Task: estimate the HSEsol+SOC result for Mg$_2$YAg(110) surface [F$\bar{4}$3m] (12.4 Å film).
Answer: mean density of states in a window of roughly ±0.2 eV centred on E$_F$ 0.596 states/eV per atom

Task: estimate the DFT-HSE06 result for Sc substituting for Yb in YbHg2 [P6/mmm] (1 in 12) (remark: doubtful: it includes the strain energy of another functional's geometry).
Answer: energy of substitution 0.5 eV

Q: What does MACE-MPA-0 (machine-learned potential) give for S$_{Sb}$ in zincblende GaSb [F$\bar{4}$3m] (1 in 16)?
A: The energy of substitution is -0.3 eV.

Task: estimate the MACE-MPA-0 (machine-learned potential) result for NaCoF$_3$(100) surface [Pnma] (11.2 Å film) (remark: not the ground state).
Answer: surface energy per unit area 0.5 J/m²

Q: What does DFT-HSE06 give for La substituting for Y in Y6MoO12 [R-3] (16.7% La)?
A: The calculated largest gap near E$_F$ is 3.774 eV and the calculated electronic gap between occupied and empty levels is 3.774 eV.

Q: What does PBEsol+SOC give for K$_2$Pd$_3$Te$_4$(001) surface [Fmmm] (13.5 Å film)?
A: The calculated bandgap energy is 0.4 eV.

Q: What does MACE-MPA-0 (machine-learned potential) give for neutral P$_{i}$ in In$_5$GaP$_4$Sb$_2$ [C222] (24-atom cell, from the pure elements)?
A: The formation enthalpy is 1.8 eV.

Q: What does DFT-r2SCAN give for Zn$_{Ni}$ (next to 4 B, 4 Fe and 7 Ni) in FeNi$_3$B$_2$ [C2] (16.7% Zn)?
A: The mean density of states in a window of roughly ±0.4 eV centred on E$_F$ is 0.475 states/eV per atom, the DOS spin polarization near E$_F$ is -27.54 %, the net spin magnetic moment per cell is 4.968 μ_B and the largest local magnetic moment (spin contribution) is 2.521 μ_B.

Q: What does SevenNet-l3i5 (machine-learned potential) give for BaGa$_2$Si$_2$ [Cmcm]?
A: The V/N is 24 Å³/atom.

Task: estimate the optB88-vdW result for Ru$_2$Rh$_3$Pt$_4$(100) surface [C2/m] (10.9 Å film).
Answer: mean density of states in a window of roughly ±0.2 eV centred on E$_F$ 1.507 states/eV per atom

Task: estimate the DFT (LDA) result for the (100) surface of HfGe2BiO8 [I-4m2] (3.4 Å film).
Answer: calculated bandgap energy 0.0 eV

Task: estimate the DFT-HSE06 result for RhNi$_3$(111) surface [Pm$\bar{3}$m] (8.2 Å film) (remark: doubtful: it includes the strain energy of another functional's geometry).
Answer: surface energy per unit area 1.2 J/m²

Task: estimate the rev-vdW-DF2 result for a sheet of Sn2Se3Te [Pm] (2 layers) (remark: doubtful).
Answer: E$_{vac}$ − E$_F$ 5.7 eV

Task: estimate the DFT-r2SCAN result for neutral V$_{Pd}$ (12-fold site) in CoPd$_5$As [P4/mmm] (28-atom cell).
Answer: average outward relaxation of the first-neighbor shell around the defect -0.042 Å and largest displacement magnitude among host-lattice atoms 0.073 Å

Task: estimate the HSE12s result for Cd$_{Cu}$ (site 1 of 4) in Pt$_4$PdCu$_7$ [P$\bar{3}$m1] (14.3% Cd).
Answer: mean density of states in a window of roughly ±0.4 eV centred on E$_F$ 0.317 states/eV per atom

Q: What does DFT-r2SCAN give for Mg$_3$Ir$_2$Cu(100) surface [Cmmm] (4.3 Å film)?
A: The mean density of states in a window of roughly ±0.2 eV centred on E$_F$ is 0.425 states/eV per atom.

Q: What does DFT-r2SCAN give for the (100) surface of K2HgGeSe4 [I-42m] (11.9 Å film)?
A: The conduction band minimum below the vacuum level is 3.7 eV.

Q: What does PET-OMat-S+D3(BJ) (machine-learned potential) give for In$_{Ca}$ in CaSO$_4$ [I4$_1$/a] (1 in 8)?
A: The energy of substitution is 5.8 eV.

Task: estimate the DFT-HSE06 result for In$_2$PAs [Cm].
Answer: unit-cell edge length a 4.246 Å, length of lattice vector b 7.351 Å and lattice parameter c 7.353 Å

Task: estimate the DFT-r2SCAN result for neutral V$_{Sr}$ in Sr$_2$Pt$_6$BP [R$\bar{3}$m] (30-atom cell, from the pure elements).
Answer: formation enthalpy 4.0 eV

Q: What does DFT-HSE06 give for RuPdGa$_2$(110) surface [Fm$\bar{3}$m] (8.5 Å film) (remark: doubtful: it includes the strain energy of another functional's geometry)?
A: The surface energy per unit area is 1.3 J/m².

Task: estimate the DFT-HSE06 result for K$_2$Pb$_2$AsSb [P3m1].
Answer: calculated minimum direct band gap 0.800 eV

Q: What does DFT-r2SCAN give for α-AgGaO$_2$?
A: The unit-cell edge length a is 2.984 Å and the lattice parameter c is 18.63 Å.
In the lab, AgGaO2 (R-3m) shows a = 2.991, c = 18.555 Å (3-layer polytype, powder XRD).

Task: estimate the DFT (LDA) result for Hf substituting for Ta in TaNbSi3C5 [P3m1] (1 in 4).
Answer: mean density of states in a window of roughly ±0.4 eV centred on E$_F$ 0.322 states/eV per atom

Q: What does AM05 give for a Sb-for-Se substitution (Sb_Se) in a sheet of ordered GaTe0.25Se0.25S0.5 (sublattice concentration 1/4) (remark: doubtful)?
A: The conduction band minimum below the vacuum level is 5.0 eV.

Q: What does rMS-RPBEl give for a (001) film of NbIr (about 10 Å thick, with V for the outermost Nb)?
A: The mean density of states in a window of roughly ±0.2 eV centred on E$_F$ is 0.931 states/eV per atom.

Task: estimate the DFT-r2SCAN result for Ge substituting for P (next to 4 In) in In5GaP4As2 [P-4m2] (1 in 8).
Answer: energy of substitution 1.6 eV

Task: estimate the DFT-PBEsol result for GdCo$_2$B$_2$(100) surface [I4/mmm] (8.8 Å film).
Answer: mean density of states in a window of roughly ±0.2 eV centred on E$_F$ 0.558 states/eV per atom, DOS spin polarization near E$_F$ 7.44 % and largest local magnetic moment (spin contribution) 6.985 μ_B

Q: What does DFT (LDA) give for Ir$_2$CoAl(11$\bar{2}$0) surface [P3m1] (8.1 Å film)?
A: The E$_{vac}$ − E$_F$ is 4.9 eV.

Q: What does DFT-HSE06 give for I$_{Te}$ in Th3P4-type La$_3$Te$_4$ (1 in 16)?
A: The energy of substitution is 1.0 eV.

Q: What does DFT-HSE06 give for the (110) surface of SrAuBiSe3 [P21/m] (10.8 Å film)?
A: The ionization potential (IP) is 5.0 eV.

Task: estimate the r2SCAN-L result for Au substituting for Ag (next to 10 Ag) in ScAg5 [P4/mmm] (1 in 20) (remark: doubtful: it includes the strain energy of another functional's geometry).
Answer: energy of substitution -0.2 eV